Calculated properties

With DFT (PBEsol), we obtain for Hf2NiAu [P4mm] (on the lattice of Ti2NiAu) an average DOS within approximately ±0.2 eV of the Fermi level of 0.517 states/eV per atom, an average electron speed at the Fermi level of 4.427 10⁵ m/s, a free-carrier plasma energy averaged over all directions of 4.587 eV, an ab-plane unscreened plasma frequency of 4.724 eV, a c-axis Drude plasma frequency of 4.299 eV and a direction-averaged ρλ of 12.10 10⁻¹⁶ Ω m².
With HISS, we obtain for Ca4MgTe4S [Immm] a frequency of the highest optical mode at Γ in the computed cell of 274.4 cm-1.
Calculations on Cu2ZnCl4 [P-42m] (on the lattice of Cu2ZnBr4) with PET-OMat-S (machine-learned potential) yield a minimum optical phonon frequency ω_min at the Γ point (imaginary modes negative) of 11.65 cm-1.
With optB86b-vdW, we obtain for trigonal Rh2In2Sn [P-3m1, #164] (+3% biaxial strain in the (0001) plane, other dimensions held) an average DOS within approximately ±0.2 eV of the Fermi level of 0.564 states/eV per atom, a strain energy of 27.83 meV per atom and an average in-plane normal stress (+ tensile, − compressive) of 7.181 GPa.
Calculations on B1 indium monoselenide (+2% uniaxial strain along [001]) with rev-vdW-DF2 (remark: without LO-TO splitting) yield a top zone-centre optical mode of 105 cm-1. Measurements on unstrained InSe (gamma (layered), R3m) find a highest zone-centre phonon of 227 cm⁻¹ (Raman).
With rSCAN, we obtain for ZnO [F-43m] (-2.4% uniaxial strain along [001]) a mean atomic volume of 11.8 A^3/atom. Experiment gives unstrained ZnO (P63mc) a volume of 11.90 Å³/atom (293 K, diffraction).
With DFT (PBEsol), we obtain for rhombohedral InGa4PAs4 [R3m, #160] (at 2 GPa) a mean atomic volume of 22.6 A^3/atom.
Calculations on tetragonal TiSnTe [P4/nmm, #129] with DFT (PBEsol) yield an in-plane ρ0 × λ (⊥ c) of 30.96 10⁻¹⁶ Ω m², a Poisson's ratio from the Hill-averaged bulk and shear moduli of 0.238, a longitudinal sound velocity vl (polycrystalline) of 4.699 km/s, a transverse sound velocity vt of the polycrystalline aggregate of 2.756 km/s and an elastic-constant Debye temperature TD of 326.1 K.